First-principles data

formula & space group & case & measured & functional & remark & volume [Å³ per atom] \\
\hline
Ba$_{4}$CuAuO$_{4}$Cl$_{2}$ & C2/m & - & - & DFT (r2SCAN) & - & 25.5 \\
tungsten niobium sulfide (WNbS$_{4}$) & P$\bar{6}$m2 & - & - & GFN1-xTB (tight binding) & - & 16.8 \\
cobalt aluminum silicide (Co$_{2}$AlSi$_{3}$) & Pn$\bar{3}$m & - & - & PET-OMAD-S (machine-learned potential) & - & 12.9 \\
intermetallic V$_{2}$Ni & Fmmm & - & - & DFT (r2SCAN) & - & 12.1 \\
intermetallic Y$_{4}$RuCu$_{3}$ & P4/mmm & - & - & DFT (LDA) & - & 18.9 \\
Li$_{3}$Au$_{3}$H$_{4}$F$_{2}$ & Cm & - & - & SevenNet-l3i5+D3(BJ) (machine-learned potential) & - & 11.4 \\
intermetallic Pd$_{2}$Ga$_{3}$ & P$\bar{3}$m1 & - & - & DFT (r2SCAN) & - & 16.2 \\
Cd$_{5}$STe$_{4}$ & R3m & - & - & rVV10 & - & 34.4 \\
lead aluminum tantalum oxide (Pb$_{2}$AlTaO$_{6}$) & Fm$\bar{3}$m & - & - & OFR2 & - & 12.0 \\
Ba$_{2}$Sb$_{2}$O$_{5}$ & P2$_{1}$/c & - & - & MACE-MPA-0+D3(BJ) (machine-learned potential) & - & 17.9 \\
In$_{3}$O$_{4}$I & P4/mmm & - & - & DFT (r2SCAN) & - & 16.8 \\
intermetallic V$_{2}$MoCr & F$\bar{4}$3m & under biaxial strain of +1.5% in the (001) plane & - & MS1 & - & 13.5 \\
CsLiPdF6 & P312 & - & - & mBEEF & - & 17.5 \\
LaYRu2Co2B4 & C222 & +0.75% uniaxial strain along [100] & - & CHGNet 0.3.0 (machine-learned potential) & - & 13.6 \\
MgCd$_{3}$Te$_{3}$S & Cm & - & - & DFT (r2SCAN) & - & 32.0 \\
Ga4GeBi2Se & I-42m & - & - & DFT (r2SCAN) & - & 27.8 \\
intermetallic TiPb & Cmcm & - & - & DFT (r2SCAN) & - & 21.9 \\
HfSnS$_{2}$Se$_{2}$ & Pm & - & - & rev-vdW-DF2 & - & 24.6 \\
intermetallic AuAg$_{5}$ & P4/mmm & - & - & DFT (LDA) & - & 16.2 \\
lithium iron titanium oxide (LiFeTi$_{2}$O$_{6}$) & R3 & - & - & rigid-ion Morse (force field) & not the ground state & 10.1 \\
intermetallic PdNiAuIn & Pmmm & - & - & AM05 & - & 15.3 \\
strontium aluminum niobate & P4/mmm & - & - & DFT (r2SCAN) & - & 12.0 \\
vacancy-ordered double perovskite cesium hexabromostannate & - & - & - & PET-OMat-S (machine-learned potential) & - & 39.8 \\
BaSrGa4S4Se4 & C222 & at 4 GPa & - & hybrid DFT (HSE06) & - & 24.3 \\
CTe & P2$_{1}$3 & - & - & rVV10 & - & 21.1 \\
Zr$_{3}$TaCN$_{3}$ & Amm2 & - & - & DFT-PBEsol & - & 11.6 \\
SrCa3Pt4Ga2 & C2 & - & - & HISS & - & 22.0 \\
tungsten & P6/mmm & - & W (Im-3m): volume = 15.85 Å³/atom (298 K, diffraction) & DFT-PBEsol & - & 16.1 \\
strontium silver oxide (SrAgO$_{2}$) & C2/m & under uniaxial strain of +1.2% in the [001] direction & - & PET-MAD-S 1.6 (machine-learned potential) & - & 15.5 \\
beta-lutetium pyrosilicate & - & under biaxial strain of +1.5% in the (100) plane & unstrained Lu2Si2O7 (C2/m): volume = 12.51 Å³/atom (293 K, diffraction) & DFT (r2SCAN) & - & 12.8 \\
scandium indium gallium nitride (ScIn$_{2}$GaN$_{4}$) & C2/m & under biaxial strain of -1.5% in the (010) plane & - & PET-MAD-S 1.6 (machine-learned potential) & - & 11.2 \\
In3AlP3Sb & Cm & - & - & r2SCAN+D3(BJ) & - & 26.0 \\